Simulation summary

At the SevenNet-l3i5 (machine-learned potential) level, monoclinic C1 N2 Ta2 Zr1 in Cm shows a min. optical phonon freq. at Γ (imag. as negative) of 94.88 1/cm.

At the GGA-PBEsol level, CsCu2Cl3 in Cmcm shows a min. optical phonon freq. at Γ (imag. as negative) of -32.38 1/cm, a direction-averaged optical dielectric constant of 3.452 and a static refractive index n(0) averaged over directions of 1.858.

At the r²SCAN level, Pb2SnTiO6 in Pmm2 shows a min. optical phonon freq. at Γ (imag. as negative) of -34.04 1/cm.

At the PBE+D3(BJ) level, trigonal Hf1 S1 Se1 in P3m1 (uniaxial [112̄0] strain of +1%) shows a min. optical phonon freq. at Γ (imag. as negative) of 110.5 1/cm.

At the SevenNet-l3i5 (machine-learned potential) level, monoclinic Ni4 P4 Sr1 Zr1 in C2/m shows a min. optical phonon freq. at Γ (imag. as negative) of 79.70 1/cm.

At the PET-OMat-S (machine-learned potential) level, trigonal Bi2 Mn1 Nb1 in P3̄m1 shows a min. optical phonon freq. at Γ (imag. as negative) of 92.82 1/cm.

According to rigid-ion Morse (force field), MgCo4O5 in I-4m2 has a min. optical phonon freq. at Γ (imag. as negative) of 93.19 1/cm.

At the MACE-MPA-0 (machine-learned potential) level, Sn2As2O7 in P21/c shows a min. optical phonon freq. at Γ (imag. as negative) of -104.3 1/cm.

According to GGA-PBEsol, AlB2-type HfB2 in P6/mmm (-1.5% uniaxial strain along [0001]) has a min. optical phonon freq. at Γ (imag. as negative) of 462.0 1/cm.

According to LDA, w-indium nitride has a min. optical phonon freq. at Γ (imag. as negative) of 85.45 1/cm.

At the GGA-PBEsol level, hexagonal scandium oxysulfide in P6₃/mmc (uniaxial [11̄00] strain of +0.5%) shows a min. optical phonon freq. at Γ (imag. as negative) of 99.22 1/cm, a direction-averaged optical dielectric constant of 6.463 and a static refractive index n(0) averaged over directions of 2.542.

At the GFN1-xTB (tight binding) level, 2H-silicon carbide (uniaxial [112̄0] strain of -1.5%) shows a min. optical phonon freq. at Γ (imag. as negative) of 233.3 1/cm.

According to r²SCAN, trigonal Mg1 O2 Zn1 in P3m1 ((101̄0) in-plane biaxial strain of -1%) has a min. optical phonon freq. at Γ (imag. as negative) of 80.19 1/cm, a direction-averaged optical dielectric constant of 3.723 and a static refractive index n(0) averaged over directions of 1.930.

At the PET-OMat-S (machine-learned potential) level, orthorhombic Rh1 Ru2 Si2 Y1 in Cmmm shows a min. optical phonon freq. at Γ (imag. as negative) of 70.75 1/cm.

At the GGA-PBE level, LuNbO4 in P-4m2 shows a min. optical phonon freq. at Γ (imag. as negative) of -183.2 1/cm.

At the LDA level, a nanosheet of Mo1 S1 Se1 shows a min. optical phonon freq. at Γ (imag. as negative) of 162.4 1/cm.

According to GGA-PBE, rhombohedral yttrium orthoaluminate in R3̄c has a min. optical phonon freq. at Γ (imag. as negative) of 25.28 1/cm, a direction-averaged optical dielectric constant of 4.238, a static refractive index n(0) averaged over directions of 2.059 and an extraordinary minus ordinary refractive index of -0.047. Measurements on YAlO3 (Pnma) find a size of the birefringence of 0.017 (single crystal, at 589 nm). Measurements on YAlO3 (orthorhombic distorted perovskite (Pbnm), Pnma) find an electronic permittivity of 3.625 (single crystal, along b, 300 K, spectroscopic ellipsometry). Measurements on YAlO3 (perovskite) find a refractive index of 1.94 (emission peak 347 nm).

According to PET-OMat-S+D3(BJ) (machine-learned potential), tetragonal N8 Si5 Ti1 in I4̄ has a min. optical phonon freq. at Γ (imag. as negative) of 129.5 1/cm.

According to GGA-PBEsol, NiSi in Pmmn (+2.4% uniaxial strain along [010], other dimensions held) has a min. optical phonon freq. at Γ (imag. as negative) of 170.3 1/cm.

At the PET-OMAD-S (machine-learned potential) level, Ti4InAl3 in Cmmm shows a min. optical phonon freq. at Γ (imag. as negative) of 143.5 1/cm.

According to GGA-PBE, rhombohedral iron palladium in R3̄m has a min. optical phonon freq. at Γ (imag. as negative) of 110.5 1/cm.

According to MACE-MPA-0+D3(BJ) (machine-learned potential), tetragonal Ba3 O9 Sn1 Zr2 in P4/mmm has a min. optical phonon freq. at Γ (imag. as negative) of 69.22 1/cm.

According to PET-OMat-S (machine-learned potential), rhombohedral Bi1 Cl12 Cs4 Nb1 in R3̄m has a min. optical phonon freq. at Γ (imag. as negative) of -32.22 1/cm.

At the r²SCAN level, hcp Au in P63/mmc shows a min. optical phonon freq. at Γ (imag. as negative) of 34.35 1/cm.